Calculated properties

MACE-MPA-0 (machine-learned potential) gives Cs4TlBr5 [I4] (+1% biaxial strain in the (001) plane) a strain energy per atom of 0.708 meV atom⁻¹ and an average in-plane stress (σ_xx + σ_yy)/2 (tensile > 0) of 0.229 GPa. evGW0@r²SCAN gives the scandium gallium gold oxide ScGaAu2O6 [P2/m] a computed band-gap energy of 3.02 eV. HSE06 predicts that the Mg-La-Y compound MgLaY [I4mm] has a mean Fermi velocity ⟨v_F⟩ of 2.174 10⁵ m/s. LDA predicts that SiSSe [Ima2] (remark: doubtful: it relaxed to a cell whose proportions differ from the given one's by over 8%) has a computed lowest direct band-gap energy E_dir of 2.026 eV. PBEsol gives stannite Ag2ZnSiSe4 [I-42m] an atomic volume of 23.5 Å3/atom. LAK gives the Ru-Pt-Li compound RuPt2Li [P4/mmm] an electronic density of states near the Fermi level (within about 0.2 eV) of 0.927 states/eV per atom and a mean Fermi velocity ⟨v_F⟩ of 3.830 10⁵ m/s. PBEsol predicts that the cesium niobium oxide CsNbO3 [P4mm] (remark: doubtful) has an electron band mass of 0.48 m0. PET-OMat-S (machine-learned potential) predicts that InGa4AsP4 [R3m] has a lowest Γ-point phonon frequency excluding acoustic modes (imaginary reported as negative) of 44.64 cm^-1, a Tr(κ_L)/3 at 300 K of 25.36 W m-1 K-1, a basal-plane (⊥ c) lattice thermal conductivity at T = 300 K of 29.60 W m-1 K-1 and a lattice thermal conductivity (κ_xx + κ_yy + κ_zz)/3 at 300 K with one isotope per element of 26.04 W m-1 K-1. AM05 predicts that the zirconium lead oxide Zr3PbO8 [I-42m] has an atomic volume of 11.6 Å3/atom. r2SCAN gives the Ta-Ru-Ni compound Ta2RuNi [P4/mmm] an electronic density of states near the Fermi level (within about 0.2 eV) of 0.802 states/eV per atom and a mean Fermi velocity ⟨v_F⟩ of 5.013 10⁵ m/s. PET-OMat-S (machine-learned potential) predicts that YFe2Ga2C [P4/mmm] (-3% biaxial strain in the (001) plane) has an atomic volume of 13.2 Å3/atom. HSE06 gives InSb2O4Br [P4/mmm] a computed band-gap energy of 1.76 eV. vdW-DF3-opt1 predicts that VPd2Cu [P4/mmm] (remark: without LO-TO splitting) has a highest optical phonon frequency at Γ of 265 cm^-1. HSE12s predicts that 3R-NbS2 ([11-20]–[0001] shear strain: +1.5%) has a computed band-gap energy of 0.00 eV. In experiments on unstrained NbS2 (P63/mmc), the band gap is 0 eV (a metal, no gap). r2SCAN gives the platinum lead bismuth oxide PtPbBiO6 [P312] a lowest Γ-point phonon frequency excluding acoustic modes (imaginary reported as negative) of 71.54 cm^-1. MACE-MPA-0 (machine-learned potential) gives the Nb-Pt compound NbPt [P4/mmm] (remark: without LO-TO splitting) a highest optical phonon frequency at Γ of 175 cm^-1. HSE06+BSE predicts that the sodium rubidium thallium fluoride NaRb2TlF6 [R-3] has an exciton binding energy (lowest direct state) of 2.272 eV, an E_X (lowest bright state) of 3.828 eV and a refractive index n at 589 nm with electron-hole interaction of 1.578. rVV10 gives ScAlCl6 [C2] a B_0 of 20 GPa. PBEsol gives the silver scandium selenide AgScSe2 [I-42d] (at the lattice parameters of AgInSe2) (remark: without LO-TO splitting) a highest optical phonon frequency at Γ of 267 cm^-1. BLYP predicts that the tantalum ruthenium nitride TaRuN2 [Pmm2] (remark: doubtful: it includes the strain energy of another functional's geometry) has a formation enthalpy of -0.43 eV atom⁻¹. HSE06+D3(BJ) predicts that the magnesium lead iodide MgPb2I6 [C2/m] (-3% uniaxial strain parallel to [010]) has a computed band-gap energy of 3.03 eV. LDA gives InAl2P2Sb [I-4m2] (remark: without LO-TO splitting) a highest optical phonon frequency at Γ of 404 cm^-1. MACE-MPA-0 (machine-learned potential) predicts that the lead germanide PbGe9 [R3m] has a B_0 of 63 GPa. PET-MAD-S 1.6 (machine-learned potential) gives the zinc cadmium nitride ZnCdN12 [P1] an elastic-constant Debye temperature T_D of 222.5 K. G0W0+BSE predicts that the rubidium lithium hafnium fluoride RbLiHfF6 [P312] has an exciton binding energy (lowest direct state) of 3.460 eV, an E_X (lowest bright state) of 7.879 eV and a refractive index n at 589 nm with electron-hole interaction of 1.441. HSE06 predicts that LaHS2 [P21/m] (-3% uniaxial strain along [100]) has a maximum first-shell bond length around hydrogen of 1.341 Å and a mean lateral strain ε_lat of 1.154 %. WC predicts that SrBiS2Cl [C2/m] has an electron band mass of 0.34 m0. PBEsol predicts that Mg2BeZnSe4 [I-42m] has an atomic volume of 22.6 Å3/atom. PBEsol+SOC predicts that Rb2VCl3F [Immm] (+2.4% uniaxial strain parallel to [001]) (remark: not the ground state) has a largest local magnetic moment (spin contribution) of 2.619 μ_B and a magnitude of the largest atomic orbital magnetic moment of 0.050 μ_B. PET-OMat-S (machine-learned potential) predicts that the Hf-Ti-V-Mn compound HfTi2V6Mn3 [Immm] (-3.6% biaxial (001) strain at constant perpendicular cell length) has a lowest Γ-point phonon frequency excluding acoustic modes (imaginary reported as negative) of 133.9 cm^-1. HSE06 predicts that the iron cobalt boride Fe3CoB2 [Fmm2] has a computed band-gap energy of 0.00 eV. HSE06 gives the potassium sodium titanium sulfide KNa3TiS4 [P-43m] a ρ of 1.623 g/cm³, an average nearest-neighbor distance of 2.556 Å, a unit-cell edge length a of 6.625 Å and an average Na-site bond length (4 nearest neighbors) of 2.728 Å.